DFT results

BeAg2GeS4 (I-4) | PET-OMat-S (machine-learned potential) | minimum optical phonon frequency ω_min at the Γ point (imaginary modes negative): 38.32 cm⁻¹
Cd2GeO4 (I4/mmm) | WC | computed minimum direct energy gap: 1.402 eV
NbIr3 (P63/mmc) | DFT-r2SCAN | elastic stiffness c33: 679.5 GPa | elastic stiffness c44: 173.1 GPa | VRH Poisson's ratio: 0.252 | speed of sound (longitudinal, polycrystalline): 5.684 km/s | polycrystalline shear wave velocity: 3.272 km/s | elastic-constant Debye temperature T_D: 440.3 K
W3Ag2Ni (P4/mmm) | PET-OMat-S (machine-learned potential) | volume: 15.5 Å^3/atom
Cu2GaScO4 (P-3m1) | DFT-HSE06 | computed VBM–CBM gap: 2.52 eV
calcium hexafluorotitanate (R-3) | DFT-PBEsol | E_f: -3.63 eV per atom
Ca3SO6 (R-3) | DFT (LDA) | harmonic average of the effective mass of holes over crystal directions: 2.167 m_e
CsPbCO3H (P-6m2), 4.5 GPa | GLLB-SC | computed VBM–CBM gap: 2.52 eV
ZrRh4Ga3 (R-3m), +2% biaxial strain in (0001), no Poisson relaxation | PET-MAD-S 1.6 (machine-learned potential) | energy relative to the unstrained structure: 14.13 meV atom⁻¹ | avg. in-plane stress (+ = tension): 7.359 GPa
Li2Ta2SeTe3 (P3m1), 2 GPa | DFT-HSE06 | computed minimum direct energy gap: 1.156 eV | harmonic average of the effective mass of holes over crystal directions: 0.649 m_e
Ag3LaAs2 (P-3m1) | DFT-PBEsol | Voigt–Reuss–Hill shear modulus: 27.54 GPa | VRH-averaged elastic modulus E: 75.05 GPa | elastic stiffness c11: 169.4 GPa | elastic stiffness c12: 72.81 GPa | elastic stiffness c13: 60.29 GPa | elastic stiffness c33: 113.7 GPa
L12 Fe3Ga, -2.25% [111] uniaxial strain, lateral dimensions fixed | WC | total magnetic moment per atom: 1.64 μB/atom
dimanganese phosphide (I4/mcm) | MACE-MPA-0 (machine-learned potential) | elastic stiffness c44: 52.20 GPa | largest normal-mode wavenumber at the simulation cell's Brillouin-zone center: 304.4 cm⁻¹ | VRH Poisson's ratio: 0.314 | speed of sound (longitudinal, polycrystalline): 6.045 km/s | polycrystalline shear wave velocity: 3.145 km/s | elastic-constant Debye temperature T_D: 472.1 K
Hf4TeS (Amm2) | DFT-HSE06 | D(E) averaged from about 0.4 eV below to about 0.4 eV above E_F: 0.338 states/eV per atom
Rb2CaMn2Te4 (C2/m) | PET-OMat-S (machine-learned potential) | Voigt–Reuss–Hill shear modulus: 10.43 GPa | VRH-averaged elastic modulus E: 26.41 GPa | VRH Poisson's ratio: 0.266 | speed of sound (longitudinal, polycrystalline): 2.772 km/s | polycrystalline shear wave velocity: 1.565 km/s | elastic-constant Debye temperature T_D: 157.0 K
Ga8Bi4As3Sb (P3m1) | DFT (LDA) | volume: 27.0 Å^3/atom
orthorhombic SiP (Cmc21) | HSE06+D3(BJ) | computed VBM–CBM gap: 1.86 eV; vs measured: band gap = 1.71 eV
AgHgCdSiS4 (I-4) | MACE-MPA-0 (machine-learned potential) (remark: doubtful: it relaxed to a cell whose proportions differ from the given one's by over 8%) | E_f: -0.33 eV per atom
BaLi2O2 (I41/amd) | rigid-ion Morse (force field) (remark: without LO-TO splitting) | maximum zone-center phonon frequency (no LO-TO splitting): 961 cm⁻¹
Ca4Au2O (P21/m) | DFT-PBEsol | volume: 25.4 Å^3/atom
BaAs3 (P21/c), on the lattice of BaP3 | DFT-HSE06 | electron effective mass: 0.54 m_e
molybdenum trioxide (Cmcm), uniaxial [010] strain of -1% | rev-vdW-DF2 | energy relative to the unstrained structure: 0.288 meV atom⁻¹ | longitudinal stress in uniaxial tension (+) or compression (−): -0.279 GPa
CdZn2O3 (I-4m2) | AM05 | E_f: -1.21 eV per atom
Sr2MgPd4Sb3 (P-4m2), biaxial ε_∥ = +2.4%, (100) plane | v2-sregTM | D(E) averaged from about 0.2 eV below to about 0.2 eV above E_F: 0.438 states/eV per atom